Simulation summary

Crystal  Space group  Case  experimental value  Functional  Remark  Result
Al6P3Sb2As (100) surface  #5  18.4 Å thick  -  DFT-PBE  -  mean nearest-neighbour distance 2.443 Å; slab thickness between the outermost nuclei 17.18 Å; shortest interatomic contact 2.342 Å
Ga8P7Sb  #8  -  -  GFN1-xTB (tight binding)  -  volume per atom 23 Å3/atom
LiCoSc2  #225  neutral scandium antisite on the lithium site, 32 atoms per supercell, pure elements as reference  -  DFT-PBEsol  -  defect formation enthalpy ΔHf 0.8 eV
AlCu (101) surface  #123  10.7 Å thick  -  DFT-PBEsol  -  surface energy γ 0.8 J/m²
WMoSe2Te2  #156  neutral native molybdenum interstitial, 24 atoms per supercell, pure elements as reference  -  rev-vdW-DF2  -  defect formation enthalpy ΔHf 4.8 eV
HgMgSeTe (11-20) surface  #160  11.2 Å thick  -  r2SCAN+D4  -  ionization potential (IP) 5.5 eV
rutile SnO2  #136  neutral hydrogen interstitial, 24 atoms per supercell  -  DFT-PBEsol  -  greatest distance moved by any host atom 0.378 Å
YPbPS  -  (110) film, about 12 Å thick (on the ordered crystal's own axes), with Bi for the outermost Y  -  revPBE  -  work function 3.4 eV
Ni2MnAl  P4/mmm  -  -  DFT-PBE  -  magnetic moment 1.1 μB/atom
CoCuTe4  P21/c  -  -  DFT-PBEsol  -  cell length a 6.408 Å; b 6.324 Å; lattice parameter c 6.319 Å; density 8.211 g/cm³; mean nearest-neighbour distance 2.554 Å; β angle of the conventional unit cell 91.72 °
CuAu-type InGaP2  -  neutral vacant phosphorus site, 32 atoms per supercell  -  DFT-PBE  doubtful: the moment doesn't fit the electron count, so bands are partly filled on this k-mesh  M_tot per cell 0.635 μ_B; maximum local spin moment 0.042 μ_B
SnSi2CGe2  #156  -  -  DFT (LDA)  doubtful: it includes the strain energy of another functional's geometry  heat of formation 0.4 eV/atom
Fe2S3  #167  neutral hydrogen interstitial, 30 atoms per supercell  -  DFT-PBE  -  mean density of states in a window of roughly ±0.4 eV centred on EF 0.660 states/eV per atom; spin polarisation near the Fermi level -3.30 %; M_tot per cell 0.784 μ_B; maximum local spin moment 0.689 μ_B
YSc5N6 (100) surface  #12  13.8 Å thick  -  DFT-r2SCAN  doubtful: it includes the strain energy of another functional's geometry  surface energy γ 1.5 J/m²
TiMo6  #2  -  -  DFT-r2SCAN  -  mean density of states in a window of roughly ±0.4 eV centred on EF 0.593 states/eV per atom
CdIn2Se4  P-42m  neutral In vacancy, 28-atom cell  undoped CdIn2Se4 (pseudocubic, P-42m): band gap 1.61 eV (300 K, indirect, optical)  DFT-PBE  -  calculated max. energy gap near EF 0.943 eV; calculated HOMO-LUMO energy gap ΔEHL 0.000 eV
GeO2 (001) surface  #12  6.4 Å thick  -  DFT-PBE  -  E_vac − E_CBM 5.8 eV
zinc-blende AlP  F-43m  -  band gap 2.45 eV (300 K, indirect absorption edge)  DFT (LDA)  -  calculated Eg 1.4 eV
VTaC2 (110) surface  #123  4.4 Å thick  -  DFT-PBEsol  doubtful: it includes the strain energy of another functional's geometry  surface energy γ 1.9 J/m²
SnSiO4  #5  -  -  PBE+D3  -  volume per atom 18 Å3/atom
SnSi  #216  -  -  GFN1-xTB (tight binding)  -  Debye temperature from elastic constants 254.9 K
SnSi7  #215  bismuth substituting for silicon (next to 4 Si), 1/28 substitution  -  DFT-PBE  -  cell length a 5.656 Å; avg. dopant–NN distance (4 neighbors) 2.705 Å; relative change in mean atomic volume 2.297 %
PtPd2NiSi3Ge  #6  -  -  LAK  -  calculated Eg 0.0 eV
W2Mo2SeTe7  Pm  -  -  PBE+D3(BJ)  -  mean density of states in a window of roughly ±0.4 eV centred on EF 0.321 states/eV per atom